Calculated properties

formula  space group  case  measured  theory  remark  result
Li3Mg2Pd3Ge3  P3m1, trigonal  -  -  PBEsol  -  volume 15 Å³ per atom
TlBC4N4  I-4m2, tetragonal  -  -  r2SCAN, of the electrons alone, at long wavelengths  -  refractive index 1.571; birefringence 0.018
Ca2PBr  R-3m, rhombohedral  -  -  r2SCAN+rVV10  -  net moment 0.0 μB per atom
PdPtSeBr2  Imm2, orthorhombic  -  -  r2SCAN+rVV10  -  energy of formation -0.4 eV per atom
ErMoC2  Pnma, orthorhombic  -  -  r2SCAN  -  bulk modulus 214 GPa
LaRe4Si2  Cmmm, orthorhombic  -  -  r2SCAN  -  density 12.77 g/cm³; states at Fermi level 0.56 per eV per atom
CuGeI2  P-3m1  -  -  r2SCAN+rVV10  -  energy of formation -0.2 eV per atom
Ag2GeS3  Cmc21, orthorhombic  -  formation enthalpy -198 kJ/mol (298 K, EMF)  r2SCAN+rVV10  -  energy of formation -0.3 eV per atom
LiCdAl3As4  P63mc  -  -  HSE06+D3  -  theoretical least direct gap 2.10 eV; density 4.37 g/cm³; energy above competing phases 66 meV/atom
Mg2GeO4  Imma, orthorhombic  -  Mg2GeO4 (olivine, Pnma): density 4.018 g/cm³ (298 K); Mg2GeO4 (spinel, Fd-3m): optical gap 5.1 eV (film, spectroscopic ellipsometry)  HSE06  -  theoretical least direct gap 5.10 eV; density 4.27 g/cm³; energy above competing phases 44 meV/atom
Mo2Ni3Ga8  I-43d  -  -  r2SCAN, from the Fermi surface  -  mean plasma frequency 0.91 eV
Ba3O2(O2)  Imm2, orthorhombic  -  -  HSE06  -  theoretical band gap 4.0 eV
SrZnGeO4  I-4, tetragonal  -  -  r2SCAN  without LO-TO splitting  top optical phonon 768 cm⁻¹
Rb2Ni3S4  Fmmm, orthorhombic  temperature: 600, bands: hse06, doping: 21  -  Boltzmann transport with scattering in proportion to the density of states (r2SCAN's bands fitted to HSE06's, with spin-orbit coupling)  -  Seebeck coefficient with 10²¹ electrons per cm³ at 600 K, with scattering in proportion to the density of states -88 μV/K; Seebeck coefficient with 10²¹ holes per cm³ at 600 K, with scattering in proportion to the density of states 101 μV/K
RbLiGeO3  P21, monoclinic  -  -  r2SCAN  -  density 3.83 g/cm³; energy above competing phases 49 meV/atom; cohesive energy 4.42 eV/atom
CsLiO  P21/c, monoclinic  -  -  r2SCAN  -  density 4.23 g/cm³; energy above competing phases 26 meV/atom; cohesive energy 3.22 eV/atom
MgIn2Te4  I-4, tetragonal  -  -  r2SCAN with independent particles and rev-vdW-DF2's gap, where absorption reaches 1 per μm  -  photon energy at which absorption reaches 1 per μm 1.13 eV
CeTi2O6  C2/m  -  -  the Bethe-Salpeter equation (on r2SCAN's bands)  -  binding energy of the lowest singlet exciton by the Bethe-Salpeter equation 0.687 eV; height of the first bright exciton above the lowest singlet 261 meV; total oscillator strength of the first bright exciton 0.50 per nm³; best-polarised oscillator strength of the first bright exciton 1.5 per nm³; height of the lowest singlet exciton above the lowest triplet 136.7 meV
ZnIn2S4  P21/m  -  ZnIn2S4 ((III)a layered polytype, R3m): density 4.42 g/cm³  r2SCAN  -  density 4.28 g/cm³; energy above competing phases 0 meV/atom; cohesive energy 3.41 eV/atom
LaCuIn  P-62m, hexagonal  -  -  PBEsol  -  volume 23 Å³ per atom
KHfSe2  R-3m, rhombohedral  -  -  r2SCAN  -  theoretical band gap 0.0 eV
CsCl-type LaTl  -  -  -  r2SCAN  -  plasma energy in r2SCAN 3.54 eV; resistivity at 300 K of a square wire 8 nm wide in r2SCAN 88.9 μΩ cm; phonon-limited resistivity at 77 K by Ziman's formula in r2SCAN 13.03 μΩ cm; rise of the phonon-limited resistivity with temperature at 300 K in r2SCAN 0.34 % per K; Drude lifetime of the electrons at 300 K in r2SCAN 7.0 fs; ratio of the highest to the lowest resistivity by direction in r2SCAN 1
GaPBr4Cl4  I-4, tetragonal  -  -  r2SCAN+rVV10  -  energy of formation -0.9 eV per atom
PH4Br  P4/nmm  -  -  r2SCAN+rVV10  -  net moment 0.0 μB per atom
MgCo2B2  I4/mmm, tetragonal  -  -  r2SCAN, harmonic  -  lowest optical phonon at Γ (negative if imaginary) by r2SCAN 241 cm⁻¹; highest phonon at Γ without the LO shift by r2SCAN 579 cm⁻¹; lowest phonon among the waves that double the cell (negative if imaginary) by r2SCAN 125 cm⁻¹; most imaginary phonon (negative, or 0 if there is none) by r2SCAN 0 cm⁻¹; top of the phonon spectrum by r2SCAN 621 cm⁻¹; mean phonon frequency by r2SCAN 371 cm⁻¹
Al2O3  Pbcn  -  -  PBEsol  -  net moment 0.0 μB per atom
Li2O2  Pnnm, orthorhombic  -  Li2O2 (P63/mmc): highest zone-centre phonon 790 cm⁻¹ (powder, Raman)  r2SCAN  without LO-TO splitting  top optical phonon 881 cm⁻¹
BaCu2As2  I4/mmm, tetragonal  wavelength: 633, thickness: 10  -  r2SCAN, for the best-conducting or the mean polarisation  above a zero of ε1 at 1.46 eV that is too damped to count  energy of the lowest plasmon for the best-conducting or the mean polarisation 13.23 eV
Heusler Co2FeIn  Fm-3m  -  -  r2SCAN  -  density 9.14 g/cm³; energy above competing phases 150 meV/atom; cohesive energy 4.09 eV/atom; states at Fermi level 0.60 per eV per atom
RbSb2  C2/m  -  -  r2SCAN+rVV10  -  volume 40 Å³ per atom
RaBaSn2O6  P-6m2, hexagonal  -  -  r2SCAN  -  theoretical least direct gap 2.34 eV
CdSnSiSe4  I-4  -  -  r2SCAN+rVV10  -  energy of formation -0.5 eV per atom